[PBEsol] Ta3VO10 in Pm, #6, under 2 GPa: cell volume per atom = 11.6 Å^3/atom
[PBEsol] In4P2AsSb in P-4m2, +1.5% biaxial strain in the (001) plane: cell volume per atom = 28.6 Å^3/atom
[optB88-vdW] AgIn in P4/mmm, #123, relaxed from Cmmm: computed band-gap energy = 0.00 eV
[PBEsol] NiAs-type MoN, under +2.25% shear between [11-20] and [0001]: average nearest-neighbor distance ⟨d_NN⟩ = 2.139 angstrom, min. N–1NN distance = 2.139 angstrom, distance from nitrogen to the furthest atom in its first coordination sphere = 2.181 angstrom
[PBE] ZrTaSi2 in Pmm2: DOS near E_F (about ±0.2 eV) = 0.535 states/eV per atom
[PET-OMat-S (machine-learned potential)] HfZr2TiO8 in C222, +1.6% uniaxial strain along [001]: total energy per atom referenced to zero strain = 1.466 meV per atom, axial stress under uniaxial loading (tensile positive) = 2.095 GPa
[PBEsol] β-Y2Si2O7 in C2/m: cell volume per atom = 12.9 Å^3/atom [measured: volume = 12.92 Å³/atom (280 K, diffraction)]
[PBEsol] RuCoCl6, nanosheet: electron work function = 6.00 eV